Simulation summary

crystal	space group	case	lab value	functional	remark	result
YVAl6	Cmmm	Amm2 ordering, 80% unlike pairs	-	DFT-PBEsol	-	DOS near E_F (about ±0.4 eV) 0.394 states/eV per atom; configurational energy (I4mm ordering taken as zero) 23.04 meV per atom
Ti3Hf2C2N3	Imm2	+1% equibiaxial strain in (001)	-	DFT-PBEsol	-	DOS near E_F (about ±0.2 eV) 0.343 states/eV per atom
HfTi2NbSi4	Pmmm	-	-	optB86b-vdW	-	DOS near E_F (about ±0.2 eV) 0.575 states/eV per atom
zinc-blende InP	F-43m	-	volume = 25.27 Å³/atom (diffraction)	DFT-r2SCAN	-	volume per atom 25.7 Å^3/atom
NbW2MoS8	P3m1	-1.5% biaxial strain in the (0001) plane	-	r²SCAN+D3(BJ)	-	DOS near E_F (about ±0.4 eV) 0.194 states/eV per atom; energy difference ΔE with respect to the unstrained lattice 7.813 meV per atom; direction-averaged in-plane stress σ_ip (positive for tension) -4.556 GPa
defect chalcopyrite cadmium gallium selenide	I-4	+4.5% equibiaxial strain in (001)	unstrained CdGa2Se4 (I-4): smallest direct gap = 2.5 eV (direct, photoconductivity)	DFT-HSE06	-	calculated lowest direct band-gap energy E_dir 2.159 eV
BiNbSe4	-	two-dimensional (2D) nanosheet, uniaxial strain of +1.5% in the sheet plane, transverse to the shortest primitive vector	-	DFT (LDA)	-	energy difference ΔE with respect to the unstrained lattice 1.001 meV per atom; in-plane uniaxial stress (+ tensile, − compressive) 0.643 N/m
PdPt3SiGe3	Pm	-	-	DFT-PBEsol	-	volume per atom 15.8 Å^3/atom
KScHf2O6	Amm2	pressure: 10 GPa	-	MACE-MPA-0 (machine-learned potential)	-	volume per atom 13.2 Å^3/atom
lead selenite	-	two-dimensional (2D) nanosheet, -0.75% in-plane biaxial strain	-	PBE0@PBE	-	E_vac − E_VBM 7.18 eV
Ca2TiSnO6	P4/mmm	-	-	DFT-PBEsol	-	electron effective mass m* 0.40 m_0
Ti2Pt2S7Se	Cm	-	-	PET-OMat-S (machine-learned potential)	-	Voigt–Reuss–Hill shear modulus 26.35 GPa; Young's modulus (Voigt–Reuss–Hill average) 66.81 GPa
Li2CdGe	Fm-3m	-	-	DFT (LDA)	-	calculated band gap E_g 0.00 eV
Fe3Co3O8	R-3m	-	-	SevenNet-0 (machine-learned potential)	-	incompressibility 56 GPa
HfTiS4	P-4m2	-	-	MACE-MPA-0 (machine-learned potential)	-	lowest optical-branch frequency at the BZ center (negative for an imaginary mode) 25.50 cm-1
vacancy-ordered double perovskite Rb2TiCl6	Fm-3m	-	volume = 27.13 Å³/atom (diffraction)	DFT-PBE	-	volume per atom 30.0 Å^3/atom
MnFe2Co	Pmmm	-1.5% axial strain in the [100] direction	-	DFT-PBEsol	-	volume per atom 10.9 Å^3/atom
ScBP2	P3m1	on the lattice of AlBP2	-	DFT (LDA)	-	calculated band gap E_g 0.00 eV
silver metaphosphate	R-3c	-	-	DFT-r2SCAN	-	calculated band gap E_g 0.00 eV
InGa2AlSb4	Pmm2	-1.6% equibiaxial strain in (001)	-	PET-OMAD-S (machine-learned potential)	-	energy difference ΔE with respect to the unstrained lattice 3.211 meV per atom; direction-averaged in-plane stress σ_ip (positive for tension) -1.071 GPa
copper(I) oxide	Pn-3m	+1.5% axial strain in the [111] direction	unstrained Cu2O (cuprite, simple cubic, Pn-3m): band gap = 2.12 eV (300 K, time-resolved two-photon photoemission)	LAK	-	calculated lowest direct band-gap energy E_dir 0.922 eV
scandium nitride	Fm-3m	-1% axial strain in the [111] direction	-	MACE-MPA-0 (machine-learned potential)	-	energy difference ΔE with respect to the unstrained lattice 1.469 meV per atom; axial stress under uniaxial loading (tensile positive) -4.082 GPa
Li2AlGa2As	P3m1	-	-	DFT-PBEsol	-	unit-cell edge length a 4.282 angstrom; unit-cell parameter c 6.768 angstrom; density 3.943 g/cm³; mean distance to the closest neighbouring atom 2.647 angstrom; shortest bond length from Li to its first coordination sphere 2.757 angstrom; longest Li–X distance (X = first-shell neighbor) 3.055 angstrom
KPdS6I	P312	-	-	MACE-MPA-0 (machine-learned potential)	without LO-TO splitting	maximum zone-center phonon frequency (no LO-TO splitting) 312 cm-1
zinc-blende gallium phosphide	-	-	bulk modulus = 88.7 GPa (zincblende)	DFT-PBE	-	incompressibility 77 GPa
IrCoNiAl3	P3m1	-	-	DFT-PBEsol	-	DOS near E_F (about ±0.2 eV) 0.644 states/eV per atom; spin polarisation near the Fermi level -8.04 %; highest spin moment of any atom 0.351 μB
titanium dioxide	P3_221	-	TiO2 (phase not stated): band gap = 3.0 eV (298 K)	AM05	-	calculated band gap E_g 3.44 eV
SnPbGe2	R3m	-	-	DFT-PBE	without LO-TO splitting	maximum zone-center phonon frequency (no LO-TO splitting) 204 cm-1
Zn5SSe4	R3m	+0.5% equibiaxial strain in (0001)	-	Stillinger-Weber (force field)	-	energy difference ΔE with respect to the unstrained lattice 0.407 meV per atom; direction-averaged in-plane stress σ_ip (positive for tension) 0.586 GPa
Zr3HfO8	R-3m	-	-	DFT-PBEsol	-	hole conductivity effective mass (directional harmonic mean) 0.704 m_0
palladium disulfide	Pbca	-	-	PBE+D3(BJ)	-	DOS near E_F (about ±0.4 eV) 0.197 states/eV per atom
niobium arsenide	I4_1md	-2% equibiaxial strain in (110)	-	PW91	-	energy difference ΔE with respect to the unstrained lattice 17.94 meV per atom; direction-averaged in-plane stress σ_ip (positive for tension) -8.337 GPa